First-principles data

ordered Na0.5Li0.5InSe2 (space group I-4, No. 82) | PBEsol | ε(0): 8.7
CdN6 (space group C2, No. 5), 5 GPa | PBEsol | ε(0): 14.3
ordered Mg0.5Zn0.5S0.75Se0.25 (space group P3m1, No. 156), -1% [11-20] uniaxial strain | r2SCAN | ε(0): 7.7
NaLi2I3Br6 (space group C2/m, No. 12) | PBEsol (remark: doubtful) | ε(0): 11.5
InGaAl4P2As4 (space group Cm, No. 8), ε_biax = +1% in the (100) plane | r2SCAN | ε(0): 11.2
CsAuF6 (space group R-3, No. 148), ε_biax = -1% in the (10-10) plane | PBEsol | ε(0): 5.1
CdMg2S2O (space group Cm, No. 8) | PBEsol (remark: doubtful) | ε(0): 8.7
Ba2MgCdZn2Se6 (space group C2/m), +1.6% biaxial strain in the (010) plane, other dimensions held | PBEsol | ε(0): 17.0
MgB2GeN4 (space group I-42m, No. 121), 16 GPa | PBEsol | ε(0): 10.1
ordered Sc0.5Al0.5N (space group R-3m, No. 166), 16 GPa | PBEsol | ε(0): 26.5
K3NbS4 (space group I-43m, No. 217), at the lattice parameters of Tl3NbS4 | PBEsol | ε(0): 9.4
Ca5Se4Te (space group I4/m), -3% biaxial strain in the (001) plane, other dimensions held | r2SCAN | ε(0): 10.8
NaSc2NbO6 (space group R3, No. 146) | r2SCAN | ε(0): 17.6
Ba2GaO3Cl (space group P4/nmm, No. 129) | PBEsol | ε(0): 17.0
Zn4SeS3Br4 (space group P1, No. 1) | r²SCAN+D3(BJ) | ε(0): 7.7
BaMgOS (space group P63mc, No. 186), at the lattice parameters of BaCdOS | r2SCAN | ε(0): 10.2
wurtzite ZnS, +2.25% [0001]/[1-100] shear strain | r2SCAN | ε(0): 8.4 [expt.: unstrained ZnS (cubic, F-43m): static permittivity = 8.37 (single crystal, 298 K)]
orthorhombic MgSiN2 (space group Pna21, No. 33) | r²SCAN+D3(BJ) | ε(0): 8.2 [expt.: static permittivity = 10 (powder)]
pyrochlore Sc2Si2O7 (space group Fd-3m, No. 227), under biaxial strain of -3% in the (111) plane, other dimensions fixed | r²SCAN+D3(BJ)-ATM | ε(0): 17.0
SnSe2O6 (space group P21/c) | r2SCAN | ε(0): 8.8
AlPS2Se2 (space group P1, No. 1) | PBEsol | ε(0): 8.9
ordered Hg0.5Cd0.5C2N2S2 (space group I-4, No. 82), -1.5% [100] uniaxial strain | r2SCAN | ε(0): 6.7
CaBiPO6 (space group P312) | r2SCAN | ε(0): 12.0
2H-ScCuO2 (space group P63/mmc), +2% uniaxial strain along [0001] | PBEsol | ε(0): 13.8
ordered Cd0.4Zn0.6S0.4Se0.6 (space group Imm2, No. 44), -2.25% [010] uniaxial strain, lateral dimensions fixed | PBEsol (remark: doubtful) | ε(0): 10.1
Ga3GeCN3 (space group Pm), at 3 GPa | PBEsol | ε(0): 10.7
KBrCl2 (space group R-3m), +3% shear strain between [1-100] and [0001] | PBEsol | ε(0): 6.0
LiAlSnPbO6 (space group R3, No. 146) | r2SCAN | ε(0): 13.0
Rb2PdS2 (space group Immm, No. 71), +1% [100] uniaxial strain, lateral dimensions fixed | r2SCAN | ε(0): 8.6
Cs3F2Br (space group P-3m1, No. 164), ε_biax = -3% in the (10-10) plane | r2SCAN | ε(0): 7.3
ordered Al1.5Ga0.5CO (space group Fmm2, No. 42) | PBEsol (remark: doubtful) | ε(0): 12.8
CsPbIrH6 (space group P3m1, No. 156), at the lattice parameters of RbPbIrH6 | r2SCAN | ε(0): 20.8